[r2SCAN] BaWO4 (I4_1/amd): formation energy from the elements = -2.84 eV per atom [observed: BaWO4 (I41/a): formation enthalpy -402 kcal/mol (298 K)]
[PBEsol] Ag2AlBSe4 (I-4): isotropic shear modulus μ (Hill approximation) = 17.81 GPa, E_Hill = 49.36 GPa, highest Γ-point phonon frequency of the simulation cell = 544.8 1/cm, VRH Poisson's ratio = 0.386, polycrystalline P-wave velocity = 4.157 km s⁻¹, transverse acoustic velocity v_T in polycrystalline form = 1.792 km s⁻¹
[r²SCAN+SOC] LaRu2Si2N (I4/mmm), +3% uniaxial strain along [110], other dimensions held: mean density of states in a window of roughly ±0.2 eV centred on E_F = 0.227 states/eV per atom, energy difference ΔE with respect to the unstrained lattice = 11.76 meV atom⁻¹, uniaxial tensile stress (negative in compression) = 7.656 GPa
[MACE-MPA-0 (machine-learned potential)] Hf2TiAl (P4/mmm): elastic stiffness constant C44 = 94.89 GPa, VRH Poisson's ratio = 0.316, polycrystalline P-wave velocity = 4.669 km s⁻¹, transverse acoustic velocity v_T in polycrystalline form = 2.422 km s⁻¹, elastic Debye temperature θ_D = 301.6 K
[r2SCAN] ScZrBi (I4/mmm): mean density of states in a window of roughly ±0.2 eV centred on E_F = 1.003 states/eV per atom
[r2SCAN] TaPd2 (Immm), +1.2% biaxial strain in the (001) plane: lowest ω_opt(Γ) (< 0 if imaginary) = 112.7 1/cm
[r2SCAN] CaPd2AsP3 (Imm2), +2.4% biaxial strain in the (001) plane: lowest ω_opt(Γ) (< 0 if imaginary) = 28.68 1/cm
[PBEsol] CsAgMgTe2 (I-4m2), -1.5% uniaxial strain along [100]: lowest ω_opt(Γ) (< 0 if imaginary) = 46.11 1/cm, mean clamped-ion dielectric constant = 6.380, directionally averaged long-wavelength refractive index = 2.526
[LDA] TiNbAl (P6_3/mmc): mean density of states in a window of roughly ±0.2 eV centred on E_F = 0.460 states/eV per atom
[HSE06] PbGeO4 (I4_1md): calculated VBM–CBM gap = 1.43 eV
[PBEsol] Sb3AlPAs3 (R3m) (remark: without LO-TO splitting): maximum zone-center phonon frequency (no LO-TO splitting) = 386 1/cm
[r2SCAN] In2ScAlO6 (R-3): lowest ω_opt(Γ) (< 0 if imaginary) = 107.6 1/cm, average lattice thermal conductivity at 300 K = 4.934 W m-1 K-1, lattice contribution to the thermal conductivity normal to the c axis at 300 K = 5.066 W m-1 K-1, c-axis phonon thermal conductivity κ_ph at T = 300 K = 4.668 W m-1 K-1, average κ_L at 300 K (isotopically pure) = 4.936 W m-1 K-1
[RS-DDH] InTaO4 (C2/m), +0.75% uniaxial strain along [010]: calculated VBM–CBM gap = 5.97 eV
[PBEsol] vacancy-ordered double perovskite Cs2TeCl6: calculated E_g^dir = 2.785 eV
[PET-MAD-S 1.6 (machine-learned potential)] K3NaN4Br2 (Cm): isotropic shear modulus μ (Hill approximation) = 10.49 GPa, E_Hill = 26.06 GPa, VRH Poisson's ratio = 0.242, polycrystalline P-wave velocity = 3.533 km s⁻¹, transverse acoustic velocity v_T in polycrystalline form = 2.060 km s⁻¹, elastic Debye temperature θ_D = 236.1 K
[vdW-DF] MgZrAu2 (P6_3/mmc) (remark: doubtful: it includes the strain energy of another functional's geometry): formation energy from the elements = -0.49 eV per atom
[RS-DDH] Cd2HgBe2S5 (R3m): calculated E_g^dir = 2.206 eV
[GFN1-xTB (tight binding)] GeSi8C (R3m): volume = 20.0 Å³/atom
[PET-OMat-S (machine-learned potential)] Ag4InGa3Sb4 (Pm): formation energy from the elements = 0.06 eV per atom
[r²SCAN+rVV10] HgGeF6 (R-3): volume = 12.9 Å³/atom
[PBEsol+SOC] Fe2CoPtNi2 (P4mm), -1.6% biaxial strain in the (110) plane: mean density of states in a window of roughly ±0.2 eV centred on E_F = 1.048 states/eV per atom, maximum local spin moment = 2.702 μB, maximum absolute local orbital moment = 0.074 μB
[LDA] LiCNS (R3m): electron effective mass m* = 1.14 m0
[PBE0] AgAlS2 (R-3m): calculated E_g^dir = 3.860 eV [observed: AgAlS2 (I-42d): band gap 3.13 eV (single crystal, room-temperature gap)]
[r2SCAN] Sc2MnAgC (P4/mmm): net spin moment = 0.00 Bohr magnetons per atom
[PBEsol] Ca3Al (P4/mmm), on the lattice of Ca3Mg: mean nearest-neighbor separation = 3.680 Å, average of the 12 shortest interatomic distances from the Al site = 3.680 Å
[PBEsol] ScZrPSe (R3m): formation energy from the elements = -1.56 eV per atom
[HSE06] InAl3N3As (P3m1): lowest ω_opt(Γ) (< 0 if imaginary) = 79.71 1/cm
[r2SCAN] MnFeInGa (Pmmm), -3% biaxial strain in the (010) plane, other dimensions held: lowest ω_opt(Γ) (< 0 if imaginary) = 119.6 1/cm
[PBEsol] Ni2PdIn (P4/mmm), on the lattice of Ni2AuIn (remark: without LO-TO splitting): maximum zone-center phonon frequency (no LO-TO splitting) = 225 1/cm
[r²SCAN+D3(BJ)] Li2LaAlO4 (I-42m): static ε_r = 13.0
[SOGGA] Hf4PtPd (P4/mmm): formation energy from the elements = -0.64 eV per atom
[HSE06] Mn2C (I4/mcm) (remark: doubtful: it relaxed to a cell whose proportions differ from the given one's by over 8%): calculated VBM–CBM gap = 0.00 eV